Calculated properties

Crystal; Symmetry; System; Functional; Remark; Result; measured
B1 InP; -; -2.25% [111] uniaxial strain; PET-OMat-S (machine-learned potential); -; lowest zone-center optical phonon frequency (negative if imaginary) 136.8 cm-1; -
rhombohedral magnesium cadmium zinc telluride Mg2Cd2ZnTe5; R3m; -; PET-OMat-S+D3(BJ) (machine-learned potential); -; lowest zone-center optical phonon frequency (negative if imaginary) 17.60 cm-1; -
tetragonal V-Ga-Sn compound V4GaSn; P4/mmm; -; SevenNet-l3i5 (machine-learned potential); -; lowest zone-center optical phonon frequency (negative if imaginary) 88.44 cm-1; -
orthorhombic CaCl2; Pnnm; -; PET-OMAD-S (machine-learned potential); -; lowest zone-center optical phonon frequency (negative if imaginary) 47.43 cm-1; -
monoclinic iridium tin telluride IrSnTe; P21/c; -3% (001) biaxial strain; r2SCAN; -; lowest zone-center optical phonon frequency (negative if imaginary) 70.44 cm-1; -
tetragonal barium yttrium sulfide Ba3Y2S6; I4/mmm; -; LDA; -; lowest zone-center optical phonon frequency (negative if imaginary) -26.00 cm-1; -
trigonal Pb2SnSTe2; P3m1; -0.8% (0001) biaxial strain; LDA; -; lowest zone-center optical phonon frequency (negative if imaginary) 23.97 cm-1; -
TaOCl2Br; C2/m; -; PET-OMAD-S+D3(BJ) (machine-learned potential); -; lowest zone-center optical phonon frequency (negative if imaginary) 36.28 cm-1; -
LiAu2ZnAl; P3m1; -; SevenNet-0 (machine-learned potential); -; lowest zone-center optical phonon frequency (negative if imaginary) 47.39 cm-1; -
monoclinic N; C2/c; -; HSE06+D3(BJ); doubtful: it relaxed to a cell whose proportions differ from the given one's by over 8%; lowest zone-center optical phonon frequency (negative if imaginary) 30.80 cm-1; -
orthorhombic Li2GeSe2Te; Imm2; -; PBEsol; -; lowest zone-center optical phonon frequency (negative if imaginary) 48.39 cm-1; -
trigonal ordered Sn0.5Ge0.5; P3m1; P = 4.5 GPa; r2SCAN; -; lowest zone-center optical phonon frequency (negative if imaginary) 32.33 cm-1; -
V4ZnC2Sb; P-6m2; -; PBEsol; -; "lowest zone-center optical phonon frequency (negative if imaginary) 84.92 cm-1; phonon-limited in-plane resistivity ρ_ab at 300 K 83.69 μΩ cm; phonon-limited resistivity along the c axis at 300 K 102.4 μΩ cm; electron-phonon coupling constant λ 0.731; electron mean free path at 300 K 1.773 nm"; -
rhombohedral rubidium scandium telluride RbScTe2; R-3m; -1% [1-100] uniaxial strain; PBEsol; -; lowest zone-center optical phonon frequency (negative if imaginary) 67.20 cm-1; -
VIr2Rh; P4/mmm; +2% biaxial strain in the (110) plane, other dimensions held; HSE06; -; lowest zone-center optical phonon frequency (negative if imaginary) 15.60 cm-1; -
rhombohedral indium gallium cadmium oxide InGaCdO4; R3m; -; PET-MAD-S 1.6 (machine-learned potential); -; lowest zone-center optical phonon frequency (negative if imaginary) 68.81 cm-1; -
tetragonal MgAg2SiSe4; I-42m; -; BEEF-vdW; -; lowest zone-center optical phonon frequency (negative if imaginary) 35.81 cm-1; -
tetragonal Mn-Au compound MnAu4; I4/m; -; PBEsol; -; lowest zone-center optical phonon frequency (negative if imaginary) 68.90 cm-1; -
tetragonal Rb-Sr-Mg-Bi compound Rb2SrMgBi2; P-4m2; -; AM05; -; lowest zone-center optical phonon frequency (negative if imaginary) 45.29 cm-1; -
monoclinic Sc-Ni-Ru-Ir compound Sc6NiRu2Ir3; C2/m; +2% [010] uniaxial strain; PBEsol; -; lowest zone-center optical phonon frequency (negative if imaginary) 102.6 cm-1; -
trigonal Ge3N4; P31c; +2.4% (11-20) biaxial strain; PBEsol; -; "lowest zone-center optical phonon frequency (negative if imaginary) 114.5 cm-1; average high-frequency dielectric constant 5.375; polarization-averaged long-wavelength refractive index 2.318"; unstrained Ge3N4 (Fd-3m): refractive index 2.4 (Brillouin scattering combined with laser ultrasonics)
tetragonal Nb-Ir-Pt compound Nb2IrPt5; I4/mmm; -3% [100] uniaxial strain, lateral dimensions fixed; PET-OMat-S (machine-learned potential); -; lowest zone-center optical phonon frequency (negative if imaginary) 67.81 cm-1; -
orthorhombic RbKAu2SeS; Amm2; -; PET-MAD-S 1.6 (machine-learned potential); -; lowest zone-center optical phonon frequency (negative if imaginary) 32.50 cm-1; -
tetragonal ordered GaP0.2As0.8; I-4m2; -; HSE06; -; lowest zone-center optical phonon frequency (negative if imaginary) 65.25 cm-1; -
rhombohedral Hf-Mn-Ga compound Hf2Mn3Ga; R-3m; (0001) in-plane biaxial strain of +1%, no out-of-plane cell relaxation; PBEsol; -; lowest zone-center optical phonon frequency (negative if imaginary) 99.68 cm-1; -
NiZnF4; I-4; -; PBEsol; doubtful; lowest zone-center optical phonon frequency (negative if imaginary) -1103 cm-1; -
monoclinic cesium scandium aluminum telluride Cs2ScAlTe4; C2; +1% (001) biaxial strain; PBEsol; -; "lowest zone-center optical phonon frequency (negative if imaginary) 24.44 cm-1; average high-frequency dielectric constant 4.977; polarization-averaged long-wavelength refractive index 2.231"; -
WMo2S2Se4; Cm; +1.2% uniaxial strain along [010]; r2SCAN+D3(BJ); -; lowest zone-center optical phonon frequency (negative if imaginary) 96.07 cm-1; -
rhombohedral indium gallium aluminum nitride InGa3AlN5; R3m; -; HSE06; -; lowest zone-center optical phonon frequency (negative if imaginary) 71.18 cm-1; -
cubic W-Ir compound W3Ir; Pm-3n; -; LDA; -; lowest zone-center optical phonon frequency (negative if imaginary) 85.80 cm-1; -
orthorhombic titanium tantalum cobalt silicide TiTaCo2Si2; Amm2; (010) in-plane biaxial strain of -3.6%, no out-of-plane cell relaxation; r2SCAN; -; lowest zone-center optical phonon frequency (negative if imaginary) 115.4 cm-1; -
Pt2CuGa; P4/mmm; -; PBEsol; -; lowest zone-center optical phonon frequency (negative if imaginary) 85.41 cm-1; -